DFT results

Rh2CuAl8 (C2/m, no. 12) | PBEsol | near-Fermi-level density of states (DOS, window half-width ≈ 0.4 eV): 0.300 states/eV per atom
In2CrTeO8 (Cmmm, no. 65) | MACE-MPA-0 (machine-learned potential) | V/N: 12 Å^3/atom
Rh2PdSn (I4/mmm, no. 139), neutral Pd vacancy, cell size N_atoms = 32 | OFR2 | near-Fermi-level density of states (DOS, window half-width ≈ 0.4 eV): 1.069 states/eV per atom
ordered SrAu2In0.5Ga1.5 (P-4m2, no. 115), neutral interstitial Au, cell size N_atoms = 30 | mBEEF | near-Fermi-level density of states (DOS, window half-width ≈ 0.4 eV): 0.389 states/eV per atom
Mg2ZrFeRh4 (P4/mmm, no. 123) | r2SCAN+rVV10 | near-Fermi-level density of states (DOS, window half-width ≈ 0.4 eV): 0.266 states/eV per atom | spin polarization near EF: 2.93 % | maximum atom-resolved spin moment: 3.497 μB
MgNiIn (Pnma, no. 62), (100) surface, 4.3 Å thick layer | r2SCAN (remark: doubtful) | near-Fermi-level density of states (DOS, window half-width ≈ 0.2 eV): 0.771 states/eV per atom
D03 Mg3Pr | PBEsol+SOC | maximum atom-resolved spin moment: 2.055 μB | magnitude of the largest atomic orbital magnetic moment: 1.715 μB
HfRu3C (R-3m, no. 166) | r2SCAN | V/N: 13 Å^3/atom
Ruddlesden–Popper Sr3Ti2O7, Sb on the Ti site, 1/8 substitution | ωB97X | calculated occupied-unoccupied gap: 0.000 eV
Zr4PtAg (P4/mmm, no. 123) | r2SCAN+SOC (remark: doubtful: it includes the strain energy of another functional's geometry) | ΔEf: -0.4 eV/atom
BeCu2SnTe4 (I-4), As substituting for Te, 1 in 16 | r2SCAN | substitutional energy: 0.6 eV
lithium zirconate (Li2ZrO3) (Cmmm, no. 65), (010) surface, 14.2 Å thick layer | PBEsol | calculated minimum vertical band gap: 4.076 eV; vs observed: bulk Li2ZrO3 (C2/c): smallest direct gap = 5.5 eV (powder, UV-vis diffuse reflectance)
TaSn2SSe5 (Cm, no. 8) | HSE12 | calculated band gap: 0.0 eV
Zr5Co2Ga (I4/mcm, no. 140) | PBEsol | near-Fermi-level density of states (DOS, window half-width ≈ 0.4 eV): 1.178 states/eV per atom
Fe13Ge3 (Pm-3m, no. 221), Ag on the Fe site (site 2 of 4), 1/26 substitution | SevenNet-l3i5 (machine-learned potential) | substitutional energy: 1.8 eV
silver aluminum sulfide (AgAlS2) (Pna2_1, no. 33), (100) surface, 13.2 Å thick layer | r2SCAN+D4 | EA: 3.9 eV
ordered LiMg0.5Zn0.5N (R3m, no. 160), (11-20) surface, 6.9 Å thick layer | r2SCAN | IP: 3.2 eV
MoRu (C2, no. 5), (100) surface, 3.5 Å thick layer | PBEsol | E_vac − EF: 4.4 eV
chromium gallium carbide MAX phase, Sb on the Ga site, 1/8 substitution | PBEsol | unit cell dimension a: 2.868 Å | c-axis lattice parameter: 12.35 Å | average distance from the impurity site to the 12 nearest atoms: 2.768 Å | change in average atomic volume: 2.388 %
ordered YGa1.5Al1.5 (R-3m, no. 166), neutral antisite Y on the Al sublattice, 32 atoms per supercell, pure elements as reference | PBEsol | defect formation energy: 0.9 eV
KLaTi2O6 (C2/m, no. 12), neutral O vacancy (4-fold site), 30 atoms per supercell, pure elements as reference | HSE06 | defect formation energy: 5.9 eV
Sc2AuAl3 (R-3m, no. 166) | LDA | near-Fermi-level density of states (DOS, window half-width ≈ 0.4 eV): 0.735 states/eV per atom
YRh2GaSi (P4/nmm) | r2SCAN | V/N: 17 Å^3/atom
Ca2BiF (P2_1/c, no. 14) | HISS | average electron effective mass: 0.15 mₑ